DFT results

We ran optB86b-vdW on YZr$_2$B$_6$ [P6/mmm] and found that its cell volume per atom is 10.8 Å³/atom.
When HfSnO$_4$ [P2/c] is calculated with DD-r2SCANH, the theoretical E$_g$ (direct) is 6.505 eV.
When Li2In [I4/mmm] is calculated with optB88-vdW, the electronic density of states near the Fermi level (within about 0.2 eV) is 0.278 states/eV per atom and the average v$_F$ is 9.582 10⁵ m/s.
We ran rev-vdW-DF2 on Li$_2$CdSnBr$_6$ [R3] (-0.75% biaxial strain in the (10-10) plane) and found that its strain-induced change in total energy is 0.352 meV per atom and its average of the two in-plane principal stresses (tension taken as positive) is -0.273 GPa.
When Al$_4$S$_4$TeSe [Cm] (-3% biaxial strain in the (100) plane) is calculated with r2SCAN+D3(BJ) (remark: without LO-TO splitting), the ω$_{max}$(Γ) is 526 cm^-1.
When Pt2In2B [Immm] is calculated with HSE06 hybrid DFT, the ΔE$_f$ is -0.31 eV per atom.
We ran r2SCAN meta-GGA on AgInSnS4 [I-4] and found that its electron band mass is 0.22 m_e.
When AlIn$_2$GaTe$_2$SeS [Cm] is calculated with LAK (remark: doubtful: it includes the strain energy of another functional's geometry), the ΔE$_f$ is -0.58 eV per atom.
When Si$_3$GeC$_6$ [Cm] (+1.5% biaxial strain in the (100) plane) is calculated with HSE06 hybrid DFT, the theoretical E$_g$ (direct) is 1.901 eV, the strain-induced change in total energy is 7.180 meV per atom and the average of the two in-plane principal stresses (tension taken as positive) is 7.458 GPa.
We ran DFT (PBEsol) on Zr3V3N4 [R32] and found that its electronic density of states near the Fermi level (within about 0.2 eV) is 0.586 states/eV per atom, its G$_H$ is 115.1 GPa, its VRH Young's modulus is 298.4 GPa, its elastic stiffness coefficient c$_{11}$ is 406.0 GPa, its elastic stiffness coefficient c$_{12}$ is 129.4 GPa and its elastic stiffness coefficient c$_{13}$ is 184.1 GPa.
When CdSn$_2$O$_2$Br$_2$ [C2/m] is calculated with r2SCAN+rVV10, the cell volume per atom is 22.4 Å³/atom.
In experiments on unstrained ZrS2 (1T trigonal (phase I), P-3m1), the highest zone-centre phonon is 332.7 cm⁻¹ (powder, Raman scattering). When ZrS2 [R-3m] (+1% biaxial strain in the (0001) plane) is calculated with r2SCAN+D3(BJ) (remark: without LO-TO splitting), the ω$_{max}$(Γ) is 345 cm^-1.
When double perovskite NaLa$_2$TaO$_6$ (-0.8% biaxial strain in the (010) plane) is calculated with HSE12s+SOC, the cell volume per atom is 13.7 Å³/atom.
When Hf2TiRh3Ni2B [Amm2] is calculated with WC, the electronic density of states near the Fermi level (within about 0.4 eV) is 0.483 states/eV per atom.
When Ca3Sn2Cu2As4 [P-3m1] is calculated with r2SCAN meta-GGA, the density is 4.995 g cm⁻³, the mean nearest-neighbour (NN) spacing is 2.711 Å, the a-axis length is 4.133 Å, the cell length c is 17.63 Å and the mean bond length between the Sn site and its 7 nearest neighbours is 3.450 Å.
When CaAg$_5$Si [P4/mmm] is calculated with LDA (VWN), the theoretical band gap is 0.00 eV.
Experiment gives unstrained TeO3 (VF3-type rhombohedral (phase I, beta-TeO3), R-3c) a band gap of 3.25 eV (powder). We ran RS-DDH on β-TeO$_3$ (+3% uniaxial strain along [0001]) and found that its theoretical band gap is 2.95 eV.
We ran DFT (PBEsol) on RaAuSeF [P4/nmm] (-1.5% biaxial strain in the (110) plane) (remark: without LO-TO splitting) and found that its ω$_{max}$(Γ) is 246 cm^-1.
In the lab, unstrained Al5C3N (P63mc) shows a volume of 11.22 Å³/atom (diffraction). We ran PET-MAD-S 1.6+D3(BJ) (machine-learned potential) on Al5C3N [P63mc] (+1% biaxial strain in the (0001) plane) and found that its cell volume per atom is 11.4 Å³/atom.
We ran DFT-LDA on Ti$_3$InN [Pmmm] (remark: doubtful: it includes the strain energy of another functional's geometry) and found that its ΔE$_f$ is -1.08 eV per atom.
When BaSrH$_2$N$_2$ [Amm2] is calculated with HSE06 hybrid DFT (remark: doubtful: it includes the strain energy of another functional's geometry), the mixing enthalpy with respect to Cmcm SrHN and Cmcm BaHN is 22.80 meV per atom.
When Ta$_2$WMoC$_4$ [Pmm2] is calculated with DFT (PBEsol) (remark: without LO-TO splitting), the ω$_{max}$(Γ) is 649 cm^-1.
When MgCdTe$_2$ [I-42d] is calculated with PBEsol+D3, the theoretical E$_g$ (direct) is 1.717 eV.
When Ca$_3$Ag$_2$Si [P4/mmm] is calculated with HSE06 hybrid DFT, the theoretical band gap is 0.00 eV.
We ran SOGGA on Al$_4$N$_3$As [R-3m] and found that its ΔE$_f$ is -0.81 eV per atom.
We ran DFT (PBEsol) on PtNi$_2$Zn [I-4m2] and found that its longitudinal wave speed c$_L$ in a polycrystal is 4.867 km s⁻¹, its transverse wave speed c$_T$ in a polycrystalline solid is 2.338 km s⁻¹ and its Debye temperature from elastic wave velocities is 339.7 K.
We ran r2SCAN+rVV10 on Sn$_4$S$_5$O [Cm] and found that its m$_h$* (harmonic average over directions) is 1.375 m_e and its maximum phonon frequency at Γ (simulation cell) is 522.2 cm^-1.
We ran r2SCAN meta-GGA on CoPdNi$_4$ [Cmmm] (+1.5% biaxial strain in the (001) plane) and found that its cell volume per atom is 11.5 Å³/atom.
When YAgSn$_2$S$_4$ [P2/m] is calculated with PET-OMat-S (machine-learned potential), the compression modulus is 59 GPa.
We ran PET-OMat-S (machine-learned potential) on MgGa$_2$Se$_2$STe [P1] and found that its ΔE$_f$ is -0.73 eV per atom.
We ran DFT (PBEsol) on W$_2$RuAl [I4/mmm] and found that its cell volume per atom is 14.7 Å³/atom.
Measurements on HfO2 (P21/c) find a highest zone-centre phonon of 773 cm⁻¹ (Raman scattering). We ran r2SCAN meta-GGA on monoclinic HfO$_2$ (remark: without LO-TO splitting) and found that its ω$_{max}$(Γ) is 782 cm^-1.